First-principles data

LiNbO3-type ZnTiO3 (R3c), -4.5% uniaxial strain along [0001], other dimensions held; TPSSh; calculated minimum vertical band gap: 4.016 eV [expt.: unstrained ZnTiO3 (R-3): band gap 3.06 eV]
trigonal HfTiVN3 (P3m1); MS-PBEl; heat of formation: -1.39 eV/atom
cubic Au3NbSe4 (P-43m); DFT-HSE06; C44: 14.11 GPa; polycrystalline Poisson's ratio ν (Hill average): 0.268; vL (polycrystal): 2.767 km/s; vt (polycrystal): 1.558 km/s; elastic-constant Debye temperature TD: 169.3 K
CS2 (Cmce), at 6 GPa; r2SCAN+D3(BJ); atomic volume: 18.7 Å³/atom
monoclinic AlS (C2/m); PET-MAD-S 1.6+D3(BJ) (machine-learned potential); atomic volume: 22.0 Å³/atom
tetragonal BaMn2Sb2 (I4/mmm), +1% uniaxial strain along [100]; DFT-HSE06 (remark: not the ground state); calculated Eg: 0.00 eV [expt.: unstrained BaMn2Sb2 (tetragonal ThCr2Si2-type, I4/mmm): band gap 0.41 eV (four-probe electrical resistivity)]
monoclinic Al2Si2S5O (Cm); AM05; reciprocal of the direction-averaged inverse hole effective mass: 0.590 mₑ
MgPtPdSi (Pmmm); optB88-vdW; near-Fermi-level density of states (DOS, window half-width ≈ 0.2 eV): 0.422 states/eV per atom; average Fermi velocity: 6.712 10⁵ m/s
tetragonal PbO2 (I4_1/amd), +3% biaxial strain in the (100) plane; DFT (LDA); atomic volume: 15.7 Å³/atom [expt.: unstrained PbO2 (P42/mnm): volume 13.87 Å³/atom (diffraction)]
orthorhombic In3Al2As4Sb (Imm2); DFT-PBEsol; polycrystalline shear modulus in the Voigt-Reuss-Hill approximation: 28.90 GPa; Hill-averaged Young's modulus: 74.34 GPa; polycrystalline Poisson's ratio ν (Hill average): 0.286; Vickers hardness HV from an empirical formula: 4.364 GPa; vL (polycrystal): 4.382 km/s
monoclinic Ta4P4Te3Se (C2); DFT-PBEsol (remark: doubtful: it relaxed to a cell whose proportions differ from the given one's by over 8%); heat of formation: -0.55 eV/atom
trigonal CsYHgBr6 (P312), at 1 GPa; DFT-r2SCAN; volume change: -9.224 %
monoclinic CaWO4 (P2/c); DFT-PBEsol; heat of formation: -2.69 eV/atom [expt.: CaWO4 (I41/a): formation enthalpy -1645.2 kJ/mol, or -2.8418 eV/atom (single crystal, 298 K)]
SiGe4C (P3m1), +0.75% uniaxial strain along [1-100]; DFT-PBEsol (remark: without LO-TO splitting); highest Γ-point phonon frequency: 633 cm-1
trigonal Sn2PtS3Te3 (P3m1); rVV10; heat of formation: -0.26 eV/atom
monoclinic ordered Zr0.5Ti0.5O2 (C2), +1.5% biaxial strain in the (001) plane; DFT-r2SCAN (remark: without LO-TO splitting); highest Γ-point phonon frequency: 646 cm-1 [expt.: unstrained Zr0.5Ti0.5O2 (zirconium titanate, Zr/Ti disordered, Pbcn): highest zone-centre phonon 790 cm⁻¹ (powder, Raman spectroscopy)]
rhombohedral CdAl4P4Te (R3m), +2% uniaxial strain along [11-20]; vdW-DF-cx (remark: doubtful: the gap is so narrow that the bands may be crossed or inverted); calculated minimum vertical band gap: 0.762 eV
orthorhombic Hg2Zn3S2Te3 (Imm2), +2% uniaxial strain along [100], other dimensions held; DFT-HSE06; calculated minimum vertical band gap: 0.752 eV; strain energy per atom: 2.902 meV per atom; uniaxial stress (+ tensile, − compressive): 1.664 GPa
trigonal Ti2TaS5Se (P3m1); rVV10; near-Fermi-level density of states (DOS, window half-width ≈ 0.2 eV): 0.366 states/eV per atom
NbPt (Pmma); mBEEF; atomic volume: 15.7 Å³/atom
Ra2Be4AsP3 (Amm2); DFT-r2SCAN; cell parameter a: 5.412 angstrom; b: 5.410 angstrom; c lattice constant: 13.22 angstrom; density ρ: 5.627 g/cm³; mean nearest-neighbour distance: 2.486 angstrom
trigonal ordered ZnS0.25Se0.75 (P3m1), at 1.5 GPa; DFT-HSE06; atomic volume: 21.9 Å³/atom
rhombohedral ordered Cs0.5Rb0.5H (R3m); DFT-HSE06; heat of formation: -0.16 eV/atom
hexagonal TiRuAs (P-62m); WC; near-Fermi-level density of states (DOS, window half-width ≈ 0.2 eV): 0.779 states/eV per atom
orthorhombic Mo3Rh5 (Amm2); MACE-MPA-0 (machine-learned potential); polycrystalline shear modulus in the Voigt-Reuss-Hill approximation: 137.9 GPa; Hill-averaged Young's modulus: 355.8 GPa; polycrystalline Poisson's ratio ν (Hill average): 0.291; vL (polycrystal): 6.378 km/s; vt (polycrystal): 3.465 km/s; elastic-constant Debye temperature TD: 471.9 K
tetragonal ScPtCu2 (P4/mmm), at 10 GPa; DFT-PBEsol; atomic volume: 13.5 Å³/atom
orthorhombic CuC4N3 (Ima2), on the lattice of AgC4N3; HSE06+D3; lowest optical phonon frequency at Γ (imaginary shown as negative): 56.90 cm-1
Ti3NbW2Al2 (I4mm); DFT-PBEsol; bulk elastic modulus: 162 GPa
rhombohedral ordered ZnS0.6Te0.4 (R3m); DFT-PBEsol; heat of formation: -0.59 eV/atom
TiV3C2P2 (P3m1); DFT-PBEsol (remark: without LO-TO splitting); highest Γ-point phonon frequency: 664 cm-1
trigonal SrSc2ZrO6 (P-3m1); DFT-PBEsol; calculated minimum vertical band gap: 3.236 eV
C15 TaV2 (Fd-3m), -0.8% biaxial strain in the (111) plane; SCAN+rVV10; atomic volume: 14.6 Å³/atom [expt.: unstrained TaV2 (Fd-3m): volume 15.29 Å³/atom (diffraction)]